Simulation summary

DFT (r2SCAN) gives Cd4SnGeO8 [C2/m] (biaxially strained by +1.5% in the (010) plane) (remark: without LO-TO splitting) a highest zone-center phonon of 626 cm⁻¹. SevenNet-0+D3(BJ) (machine-learned potential) predicts that Sc2AlInO6 [P21/c] has a shear modulus (Hill average) of 82.80 GPa, a Young's modulus (Hill average) of 214.8 GPa, a highest zone-centre vibration of the computed cell of 690.6 cm⁻¹, a Poisson's ratio (Hill average) of 0.297, a longitudinal speed of sound in a polycrystal of 7.495 km/s and a transverse speed of sound in a polycrystal of 4.028 km/s. DFT (r2SCAN) gives YNiInSi2 [I-4m2] a calculated band gap of 0.0 eV. PET-OMat-S (machine-learned potential) gives Zr6GaGe [P-6m2] (remark: doubtful: the cell is unstable against strain in DFT) a bulk modulus of 104 GPa. DFT (r2SCAN) predicts that CsRbK2MgAs2 [R3m] (remark: without LO-TO splitting) has a highest zone-center phonon of 416 cm⁻¹. DFT-PBEsol predicts that TiNbCu [P4/nmm] has a phonon-limited resistivity at 300 K of 24 μΩ cm. DFT-PBEsol predicts that MoRh2Zn [Pmmm] has a lowest optical phonon at the zone centre (negative if imaginary) of 132.3 cm⁻¹. vdW-DF-C09 gives Ba2RuRhGe2 [P-4m2] a lowest optical phonon at the zone centre (negative if imaginary) of 79.45 cm⁻¹. DFT-PBEsol gives ScCu3In2O6 [P-3m1] a formation energy of -1.6 eV per atom. DFT-PBEsol gives In5As3SO2 [Pmm2] (uniaxial [100] strain of +1.6%) (remark: without LO-TO splitting) a highest zone-center phonon of 498 cm⁻¹. In the lab, BaSnF4 (P4/nmm) shows a highest zone-centre phonon of 467 cm⁻¹ (powder, Raman at ambient pressure). DFT-PBEsol gives BaSnF4 [P4/mmm] (remark: without LO-TO splitting) a highest zone-center phonon of 324 cm⁻¹. rev-vdW-DF2 predicts that BaSrPt2Ge6 [Amm2] (-1.5% uniaxial strain along [001]) has a volume of 22 Å³ per atom. DFT (LDA) gives Rb2TiF4Cl2 [C2/m] a formation energy of -3.0 eV per atom. SCAN gives PtAl4Si [R-3m] (remark: doubtful: it includes the strain energy of another functional's geometry) a formation energy of -0.6 eV per atom. PET-OMat-S (machine-learned potential) gives Ca2N2F [C2/c] (-1% biaxial strain in the (001) plane) a lowest optical phonon at the zone centre (negative if imaginary) of 126.5 cm⁻¹. DFT (r2SCAN) gives W3MoS4Te4 [P3m1] (biaxially strained by -3% in the (0001) plane) a calculated band gap of 0.0 eV. evGW0@r2SCAN gives MgAlGaO4 [Imma] a calculated smallest direct gap of 6.430 eV. DFT-PBEsol predicts that MnFeInGa [Pmmm] has a density of 8.584 g/cm³, a mean distance to the nearest neighbour of 2.703 Å, a mean distance from Ga to its 12 nearest neighbours of 2.724 Å and a mean distance from In to its 12 nearest neighbours of 2.724 Å. DFT (LDA) gives MgC2 [P42/mnm] (+1% biaxial strain in (001), no Poisson relaxation) an energy relative to the unstrained cell of 1.692 meV/atom and a mean in-plane stress, positive in tension of 2.591 GPa. WC gives YNiHgGe2 [I-4m2] a density of states within about 0.2 eV of the Fermi level of 0.263 states/eV per atom. Measurements on SrCO3 (Pnma) find a volume of 12.84 Å³/atom (diffraction). DFT-PBEsol predicts that SrCO3 [Imm2] has a volume of 13 Å³ per atom. hybrid DFT (HSE06) predicts that AlNi2In [P63/mmc] (remark: doubtful: it includes the strain energy of another functional's geometry) has a formation energy of -0.4 eV per atom. DFT-PBEsol gives CsAcTeSe [R3m] (uniaxial [11-20] strain of +0.5%) an energy relative to the unstrained cell of 0.116 meV/atom and a uniaxial stress, positive in tension of 0.183 GPa. DFT-PBEsol predicts that Pb2ZnO3 [Immm] (remark: without LO-TO splitting) has a highest zone-center phonon of 498 cm⁻¹. SCAN+rVV10 predicts that GeSbTe3 [P21/m] has a formation energy of 0.0 eV per atom. DFT-PBEsol predicts that Mg4TiAg [P4/mmm] (lattice parameters set to Mg4ScAg values) has a density of states within about 0.2 eV of the Fermi level of 0.688 states/eV per atom, a Drude plasma energy (mean over directions) of 3.939 eV, a Drude plasma energy (in the basal plane) of 4.497 eV, a Drude plasma energy (along c) of 2.471 eV, a resistivity times mean free path, ρλ (mean over directions) of 15.55 10⁻¹⁶ Ω m² and a resistivity times mean free path, ρλ (in the basal plane) of 12.08 10⁻¹⁶ Ω m². PBEsol0 gives ScSeF [C2/m] (+1.5% biaxial strain in the (001) plane) a calculated band gap of 3.4 eV. LC-ωPBE predicts that SrC2 [P42/mnm] has a calculated band gap of 8.5 eV. DFT (r2SCAN) gives Bi2Te2O7 [C2/m] (uniaxial [100] strain of -2%) a volume of 17 Å³ per atom. RPA@r2SCAN predicts that MgCd4O5 [I4/m] has a formation energy of -1.6 eV per atom. DFT-PBEsol predicts that GeCu2O4 [C2/c] (uniaxial [100] strain of -1.2%) has a lowest optical phonon at the zone centre (negative if imaginary) of 93.25 cm⁻¹. hybrid DFT (HSE06) gives Sr3OTe2 [P-3m1] a density of 4.981 g/cm³, a mean distance to the nearest neighbour of 3.042 Å, a lattice constant a of 4.324 Å, a lattice constant c of 11.00 Å and a mean distance from the Te site to its 6 nearest neighbours of 3.246 Å.